Calculated properties

cinnabar CdTe, niobium dopant on a cadmium site (NbCd), 1-in-12 replacement
functional: WC
remark: doubtful: the moment doesn't fit the electron count, so bands are partly filled on this k-mesh
net spin magnetisation per cell: 1.556 Bohr magnetons
highest spin magnetic moment among all atomic sites: 1.391 Bohr magnetons

ZrSnS2Se2 in P-3m1
functional: rVV10
calculated occupied-unoccupied gap: 0.112 eV

trigonal TiSnSe₄ in P-3m1, no. 164, hafnium dopant on a tin site (HfSn), 1-in-8 replacement
functional: HSE06+D3(BJ)
calculated largest energy gap near the Fermi level: 0.312 eV
calculated occupied-unoccupied gap: 0.312 eV

rhombohedral Cd₂Zn₅S₅Te₂ in R3m, no. 160, nitrogen dopant on a sulfur site (NS) (site 1 of 5), 1-in-15 replacement
functional: r2SCAN+D3(BJ)-ATM
remark: doubtful: the moment doesn't fit the electron count, so bands are partly filled on this k-mesh
net spin magnetisation per cell: 0.539 Bohr magnetons
highest spin magnetic moment among all atomic sites: 0.053 Bohr magnetons

tetragonal MgMnAu₂ in P4/mmm, no. 123
functional: BLYP
DOS within ~0.2 eV of EF: 0.426 states/eV per atom
mean Fermi velocity ⟨vF⟩: 7.387 10⁵ m/s
spin polarization near the Fermi level: -31.65 %
highest spin magnetic moment among all atomic sites: 3.823 Bohr magnetons

rhombohedral RbCaCl₃ in R3c, no. 161, neutral chlorine-site vacancy (VCl), cell size N_atoms = 30
functional: r²SCAN
net spin magnetisation per cell: 1 Bohr magnetons
highest spin magnetic moment among all atomic sites: 0.062 Bohr magnetons

orthorhombic AgNCO in Cmcm, no. 63, neutral nitrogen-site vacancy (VN), cell size N_atoms = 32
functional: LDA
remark: doubtful: the moment doesn't fit the electron count, so bands are partly filled on this k-mesh
net spin magnetisation per cell: 0.622 Bohr magnetons
highest spin magnetic moment among all atomic sites: 0.159 Bohr magnetons

ε-Fe₂N, carbon dopant on a nitrogen site (CN) (site 1 of 2), 1-in-9 replacement
functional: r²SCAN
lattice constant a: 4.941 Å
lattice parameter c: 4.402 Å
average distance from the impurity site to the 6 nearest atoms: 1.971 Å
change in average atomic volume: -1.090 %

triclinic NiV₂F₁₂ in P-1, no. 2, 2D form, 2-layer slab
functional: r²SCAN
calculated band gap Eg: 1.47 eV

CrB-type TaB, hafnium dopant on a tantalum site (HfTa), 1-in-14 replacement
functional: vdW-DF-cx
DOS within ~0.4 eV of EF: 0.194 states/eV per atom

Ti₂InN MAX phase, gallium dopant on an indium site (GaIn), 1-in-8 replacement
functional: HSE12s
DOS within ~0.4 eV of EF: 0.360 states/eV per atom

beta-PbO₂ in P4₂/mnm, no. 136, rhodium dopant on a lead site (RhPb), 1-in-8 replacement
functional: MACE-MPA-0+D3(BJ) (machine-learned potential)
substitution energy: 0.83 eV

(001)-oriented orthorhombic ScNbB₃ surface in Cmcm, no. 63, 9.3 Å thick film
functional: HSE06
calculated band gap Eg: 0.00 eV

orthorhombic NiAl₂ in Immm, no. 71
functional: MEAM (force field)
V/N: 13.3 Å³/atom

orthorhombic SrB₄O₇ in Pmn2₁, no. 31, nitrogen dopant on an oxygen site (NO) (site 3 of 4), 1-in-28 replacement
functional: HSE06
calculated largest energy gap near the Fermi level: 5.262 eV
calculated occupied-unoccupied gap: 3.084 eV
net spin magnetisation per cell: 1 Bohr magnetons
highest spin magnetic moment among all atomic sites: 0.506 Bohr magnetons
measured: undoped SrB4O7 (orthorhombic Pmn21): optical gap = 10.33 eV (optical absorption edge)

Ru5Rh4Pt in Pm, neutral Ru vacancy (site 4 of 5), 40-atom cell
functional: PBEsol
DOS within ~0.4 eV of EF: 1.128 states/eV per atom

(010)-oriented monoclinic ordered CoSn₀.₅Ge₀.₅ surface in P2₁/c, no. 14, 9.4 Å thick film
functional: HSE06
DOS within ~0.2 eV of EF: 0.356 states/eV per atom

hexagonal Mg₂Cu₃Ga in P6₃/mmc, no. 194
functional: TPSS
remark: doubtful: it includes the strain energy of another functional's geometry
ΔEf: -0.21 eV per atom

MgCd4S5 in I-4m2, (100) surface, 4.1 Å film
functional: HSE06
average distance from each atom to its closest neighbor: 2.431 Å
slab thickness between the outermost nuclei: 2.459 Å
minimum distance between any two atoms: 2.364 Å

cubic Zr₄N in Pm-3m, no. 221, carbon dopant on a nitrogen site (CN), 1-in-8 replacement
functional: HSE06
DOS within ~0.4 eV of EF: 0.701 states/eV per atom

tetragonal CdIn₂O₄ in I4₁/amd, no. 141, thallium dopant on a cadmium site (TlCd), 1-in-4 replacement
functional: HSE06
remark: doubtful
net spin magnetisation per cell: 0.500 Bohr magnetons
highest spin magnetic moment among all atomic sites: 0.153 Bohr magnetons

(11-20)-oriented trigonal Hf₂NiCu₃Ga₂ surface in P3m1, no. 156, 6.2 Å thick film
functional: HSE06
DOS within ~0.2 eV of EF: 0.542 states/eV per atom

trigonal Hg₃Zn₅S₅Se₃ in P3m1, no. 156, iodine dopant on a selenium site (ISe) (next to 4 Hg), 1-in-9 replacement
functional: HSE06
calculated occupied-unoccupied gap: 0.000 eV

MnRu7Si4 in Cc, far pair
functional: HSE06
remark: doubtful: it includes the strain energy of another functional's geometry
pair interaction energy E_int (negative values indicate attraction): -0.079 eV

Sr2Au7Zn in P-4m2, neutral Au vacancy (site 4 of 5), 30-atom cell
functional: r²SCAN
DOS within ~0.4 eV of EF: 0.367 states/eV per atom

AuCuIn2Te4 in I-42m, Zn substituting for In, 1 in 8
functional: HSE06
calculated largest energy gap near the Fermi level: 0.507 eV
calculated occupied-unoccupied gap: 0.000 eV

trigonal CaMgZn₂Al₂ in P-3m1, no. 164, neutral zinc-site vacancy (VZn), 36 atoms per supercell, pure elements as reference
functional: r2SCAN+D3(BJ)-ATM
defect formation energy: 1.32 eV

Mg2LaPt in Cmcm, Li substituting for Mg, 1 in 12
functional: r²SCAN
lattice constant a: 4.281 Å
unit cell dimension b: 10.47 Å
lattice parameter c: 8.337 Å
average distance from the impurity site to the 12 nearest atoms: 3.200 Å
change in average atomic volume: -0.423 %

Mg2IrZn2 in C2/c, (001) surface, 6.6 Å film
functional: BLYP
calculated band gap Eg: 0.00 eV

monoclinic B₈P₂As₂BiSb₃ in Pm, no. 6
functional: PET-OMAD-S (machine-learned potential)
V/N: 15.4 Å³/atom

Sr2Sn2Se3S in Cm
functional: HSE06
mean bond length at the S site for 6-fold coordination: 3.067 Å
mean bond length at the Se site for 6-fold coordination: 3.089 Å

hexagonal Hf₆GaBi₂ in P-62m, no. 189
functional: r²SCAN
stiffness matrix element C33: 154.5 GPa
stiffness matrix element C44: 64.39 GPa
isotropic Poisson ratio (VRH): 0.287
vL (polycrystal): 3.821 km s⁻¹
transverse wave speed cT in a polycrystalline solid: 2.086 km s⁻¹
Debye temperature (elastic): 247.4 K